Simulation summary

| Compound | Symmetry | measured | Functional | Average volume per atom [Å³/atom] |
|---|---|---|---|---|
| SmTlTe$_{2}$ | R-3m | - | r2SCAN+rVV10 | 35 |
| InYb | Pm-3m | volume = 27.60 Å³/atom (diffraction) | r²SCAN | 27 |
| rock-salt RbF | Fm-3m | volume = 22.43 Å³/atom (diffraction) | r²SCAN | 22 |
| K2UTe3 | C2/m | volume = 37.38 Å³/atom (diffraction) | r2SCAN+rVV10 | 37 |
| CuAgO$_{2}$ | C2/m | CuAgO2 (R-3m): volume = 12.39 Å³/atom (diffraction) | r²SCAN | 12 |
| lead zirconate | R-3c | PbZrO3 (Pbam): volume = 14.25 Å³/atom (300 K, diffraction) | r²SCAN | 14 |
| BeCN$_{2}$ | I-4m2 | - | r²SCAN | 9 |
| C14 Co$_{2}$Ta | - | Co2Ta (Fd-3m): volume = 12.59 Å³/atom (diffraction) | r²SCAN | 13 |
| Ir$_{2}$CaBa$_{3}$O$_{9}$ | P-3m1 | - | r²SCAN | 14 |
| potassium tetrafluoroferrate(III) | Cmcm | KFeF4 (Pmn21): volume = 15.11 Å³/atom (diffraction) | r2SCAN+U | 15 |
| In$_{3}$GeO$_{6}$ | Cmc2$_{1}$ | - | r²SCAN | 13 |
| ytterbium titanate | Fd-3m | volume = 11.68 Å³/atom (diffraction) | r²SCAN | 11 |